First-principles data

At the DFT (PBEsol) level, ScAlN2 (space group P4/mmm) (remark: without LO-TO splitting) shows a highest zone-center phonon of 630 cm-1.

At the MACE-MPA-0 (machine-learned potential) level, ScPb2TaO6 (space group Amm2) (remark: without LO-TO splitting) shows a highest zone-center phonon of 710 cm-1. When ScPb2TaO6 (Fm-3m) is measured, the highest zone-centre phonon is 823 cm⁻¹ (single crystal, Raman scattering).

At the PET-MAD-S 1.6 (machine-learned potential) level, CaBe2N2 (space group P-3m1) (remark: without LO-TO splitting) shows a highest zone-center phonon of 848 cm-1.

At the DFT (PBE) level, argutite (germanium dioxide) (biaxial ε∥ = +0.75%, (001) plane) (remark: without LO-TO splitting) shows a highest zone-center phonon of 774 cm-1. In the lab, unstrained GeO2 (rutile, P42/mnm) shows a highest zone-centre phonon of 870 cm⁻¹ (B2g Raman).

According to PET-MAD-S 1.6 (machine-learned potential), Li2AgSbO4 (space group P-6m2) (remark: without LO-TO splitting) has a highest zone-center phonon of 631 cm-1.

At the DFT (PBE) level, Ti3Sn (space group Pm-3m) (+1.5% [001] uniaxial strain) (remark: without LO-TO splitting) shows a highest zone-center phonon of 243 cm-1.

At the PET-OMat-S (machine-learned potential) level, WSi (space group P-6m2) (remark: without LO-TO splitting) shows a highest zone-center phonon of 400 cm-1.

According to MACE-MPA-0 (machine-learned potential), Ga2BAs3 (space group Imm2) (biaxial ε∥ = -1%, (010) plane) (remark: without LO-TO splitting) has a highest zone-center phonon of 390 cm-1.

According to PET-OMat-S (machine-learned potential), AlNbO4 (space group P-4m2) (remark: without LO-TO splitting) has a highest zone-center phonon of 707 cm-1.

According to DFT-LDA, InAlN2 (space group P3m1) (remark: without LO-TO splitting) has a highest zone-center phonon of 721 cm-1.

According to GFN1-xTB (tight binding), AlB4N5 (space group R3m) (remark: without LO-TO splitting) has a highest zone-center phonon of 1129 cm-1.

At the PET-OMAD-S (machine-learned potential) level, double perovskite Ba2YBiO6 (space group Fm-3m) (remark: without LO-TO splitting) shows a highest zone-center phonon of 695 cm-1.

According to SevenNet-0 (machine-learned potential), La2Ge (space group P63/mmc) (remark: without LO-TO splitting) has a highest zone-center phonon of 106 cm-1.

At the DFT (PBE) level, Ti2HgN2 (space group P4mm) (remark: without LO-TO splitting) shows a highest zone-center phonon of 611 cm-1.

According to MACE-MPA-0 (machine-learned potential), Ta2CS (space group Amm2) (remark: without LO-TO splitting) has a highest zone-center phonon of 559 cm-1.

At the PET-MAD-S 1.6 (machine-learned potential) level, HfZr3Si4 (space group Pm) (remark: without LO-TO splitting) shows a highest zone-center phonon of 396 cm-1.

At the SevenNet-0 (machine-learned potential) level, a free-standing 2D crystal of hafnium silicon telluride (remark: without LO-TO splitting) shows a highest zone-center phonon of 278 cm-1.

At the PBE+D3(BJ) level, γ-InSe (space group R3m) (+2.25% uniaxial strain along [11-20], other dimensions held) (remark: without LO-TO splitting) shows a highest zone-center phonon of 217 cm-1. In the lab, unstrained InSe (gamma (layered), R3m) shows a highest zone-centre phonon of 227 cm⁻¹ (Raman).

At the CHGNet 0.3.0 (machine-learned potential) level, CaGa2P2 (space group P63/mmc) (biaxial ε∥ = +2.4%, (0001) plane) (remark: without LO-TO splitting) shows a highest zone-center phonon of 186 cm-1.

At the revPBE+D3(BJ) level, zinc telluride (biaxial ε∥ = +1.2%, (001) plane) (remark: without LO-TO splitting) shows a highest zone-center phonon of 188 cm-1. Experiment gives unstrained ZnTe (zinc blende, F-43m) a highest zone-centre phonon of 177 cm⁻¹ (single crystal, 300 K, off-resonance Raman).

According to GFN1-xTB (tight binding), rock-salt indium arsenide (remark: without LO-TO splitting) has a highest zone-center phonon of 207 cm-1. Experiment gives InAs (F-43m) a highest zone-centre phonon of 221.8 cm⁻¹ (polycrystal, 295 K, micro-Raman).

According to PBE+D3(BJ), InTaAs2Cl2 (space group Pm) (remark: without LO-TO splitting) has a highest zone-center phonon of 249 cm-1.

At the DFT (PBEsol) level, In2AlAs3 (space group Imm2) (cell parameters taken from In2AlP3) (remark: without LO-TO splitting) shows a highest zone-center phonon of 390 cm-1.

According to DFT (PBE), IrNiSi (space group F-43m) (remark: without LO-TO splitting) has a highest zone-center phonon of 256 cm-1.

According to DFT (PBEsol), a sheet of MoTe2 (+1.6% uniaxial strain in its plane, at right angles to a shortest lattice vector) (remark: without LO-TO splitting) has a highest zone-center phonon of 294 cm-1.

According to DFT-LDA, aluminum monoxycarbide (space group P-6m2) (at p = 9 GPa) (remark: without LO-TO splitting) has a highest zone-center phonon of 813 cm-1.

At the PET-OMAD-S (machine-learned potential) level, ScBN2 (space group Pna21) (remark: without LO-TO splitting) shows a highest zone-center phonon of 938 cm-1.

At the optB88-vdW level, PtNiAl2 (space group P4/mmm) (remark: without LO-TO splitting) shows a highest zone-center phonon of 370 cm-1.

At the DFT (PBE) level, SiPdGe (space group P4/nmm) (remark: without LO-TO splitting) shows a highest zone-center phonon of 389 cm-1.

At the PET-OMat-S (machine-learned potential) level, GaInN2 (space group P3m1) (at p = 0.5 GPa) (remark: without LO-TO splitting) shows a highest zone-center phonon of 625 cm-1.

According to SevenNet-l3i5 (machine-learned potential), AgCu2Al2 (space group R3m) (remark: without LO-TO splitting) has a highest zone-center phonon of 317 cm-1.

At the GFN1-xTB (tight binding) level, Ge3Si (space group C2/m) (biaxial ε∥ = +0.8%, (100) plane) (remark: without LO-TO splitting) shows a highest zone-center phonon of 372 cm-1.